First-principles data

With DFT-PBE, we obtain for Ba2HfTaO6 in #123 (-3.6% uniaxial strain along [001], other dimensions held) a calculated bandgap of 0.00 eV.
With DFT-PBEsol, we obtain for Fe2PtNi9 in #123 an average DOS within approximately ±0.4 eV of the Fermi level of 1.073 states/eV per atom, a spin polarization near the Fermi level of -50.58 % and a maximum local spin moment of 2.804 Bohr magnetons.
Calculations on CdHgSeTe in #25 with revPBE+D3(BJ) yield a volume per atom of 31.7 A^3/atom.
Calculations on B2 CuZr with EAM (force field) yield a volume per atom of 16.2 A^3/atom.
With DFT-PBEsol, we obtain for Mg5ZnO6 in P31m (at 5 GPa) an a-axis lattice constant of 5.650 angstrom, a lattice parameter c of 4.945 angstrom, a mass per unit volume of 3.437 g/cm³, an average distance from each atom to its closest neighbor of 1.946 angstrom, a minimum distance from Zn to its nearest neighbors of 1.961 angstrom and a longest Zn–neighbour distance in the first coordination sphere of 1.981 angstrom.
Calculations on Mo3Fe3Al2 in R-3m with PW91 yield a magnetic moment of 0.22 μB/atom.
With rev-vdW-DF2, we obtain for PdSb4 in #68 a volume per atom of 25.2 A^3/atom.
With DFT (LDA), we obtain for lithium zinc thiophosphate (LiZnPS4) in #82 (-4.5% biaxial strain in the (001) plane) a volume per atom of 19.2 A^3/atom. Measurements on unstrained LiZnPS4 (I-4) find a volume of 20.96 Å³/atom (diffraction).
With DFT-PBE, we obtain for Ag5CuSn2 in #25 (remark: without LO-TO splitting) a highest-frequency Γ mode without LO–TO splitting of 151 1/cm.
Calculations on nickel (Ni) in #194 with DFT-PBEsol yield a volume per atom of 10.4 A^3/atom. Experiment gives Ni (Fm-3m) a volume of 10.94 Å³/atom (293 K, diffraction).
With DFT-PBE, we obtain for Li2AuGa in #216 (at 5 GPa) a volume per atom of 14.3 A^3/atom. In the lab, Li2AuGa (F-43m) at ambient pressure shows a volume of 14.81 Å³/atom (diffraction).
With DFT-r2SCAN, we obtain for a sheet of MgSn2O3 a calculated bandgap of 2.66 eV.
With BLYP+D3(BJ), we obtain for Na4H3F in P4/mmm (+1.5% shear strain between [110] and [001]) (remark: without LO-TO splitting) a highest-frequency Γ mode without LO–TO splitting of 1009 1/cm.
With DFT-PBE, we obtain for BiSbTe3 in #5 (remark: doubtful) an effective mass of electrons of 0.15 m_e.
With DFT-PBEsol, we obtain for thallous carbonate (Tl2CO3) in #12 (+1.5% biaxial strain in the (010) plane) a calculated direct band gap of 2.504 eV.
Calculations on lanthanum yttrium oxide (LaYO3) in #156 (+1.5% uniaxial strain along [0001], other dimensions held) with SCAN yield an effective mass of electrons of 1.00 m_e.
With HSE06@PBE, we obtain for a two-dimensional structure of Sb4Se3Te3 a calculated bandgap of 0.94 eV.
With RPBE, we obtain for marcasite-type ruthenium diantimonide a bulk modulus B0 of 110 GPa.
Calculations on Mg2CdZnO4 in Pm (-0.8% biaxial strain in the (001) plane) with DFT-PBE yield a strain energy per atom of 0.885 meV atom⁻¹ and a mean in-plane stress σ∥ (positive = tensile) of -1.196 GPa.
With DFT-r2SCAN, we obtain for K6Si2O7 in P21/c (+1.6% uniaxial strain along [010]) (remark: doubtful) a hole conductivity effective mass (directional harmonic mean) of 7.942 m_e.
With RPBE, we obtain for Bi2CoAlO6 in #25 (remark: not the ground state; doubtful: it includes the strain energy of another functional's geometry) a ΔEf of -1.34 eV/atom.
With DFT-HSE06, we obtain for 2H-WSSe in #186 (+5.4% shear strain between [0001] and [11-20]) a calculated bandgap of 1.28 eV. In experiments on WSSe (P3m1), the optical gap is 1.84 eV (film, 1 layer, photoluminescence band centre).
Calculations on B2 CoGa with DFT-PBEsol yield a calculated bandgap of 0.00 eV.
With PBEsol+U, we obtain for CaCoSi2O6 in C2/c (-2% uniaxial strain along [010]) a magnetic moment of 0.30 μB/atom.
With SCAN, we obtain for Sc4InN5 in R-3m an effective mass of electrons of 0.41 m_e.
Calculations on silicon dioxide (SiO2) in #20 (-4.5% biaxial strain in the (100) plane, other dimensions held) with DFT-PBEsol yield a strain energy per atom of 19.01 meV atom⁻¹ and a mean in-plane stress σ∥ (positive = tensile) of -4.193 GPa.
With DFT-PBE, we obtain for PbCa2F6 in #164 a calculated bandgap of 4.79 eV.
Calculations on HfTa2Nb4N7 in #8 (+0.5% biaxial strain in the (001) plane) with DFT-PBE yield a longest Ta–neighbour distance in the first coordination sphere of 2.251 angstrom and an out-of-plane strain ε⊥ for the (001) orientation of -0.451 %.
With DFT-PBE, we obtain for Bi2O2Se in I4/mmm an isotropic shear modulus μ (Hill approximation) of 27.14 GPa, an isotropic Young's modulus in the Voigt–Reuss–Hill (VRH) scheme of 72.69 GPa, an elastic constant C11 of 149.1 GPa, an elastic constant C12 of 64.48 GPa and an elastic constant C13 of 38.10 GPa. When it is measured, the Young's modulus is 59.9 GPa.
With DFT-PBEsol, we obtain for BaSrHf2O6 in P4/mmm a ΔEf of -3.58 eV/atom.
Calculations on WMo7N8 in #156 with DFT-PBEsol yield a volume per atom of 9.9 A^3/atom.
Calculations on Y6ScInN8 in #12 (+1% biaxial strain in the (001) plane) with DFT-PBE yield a calculated bandgap of 0.50 eV.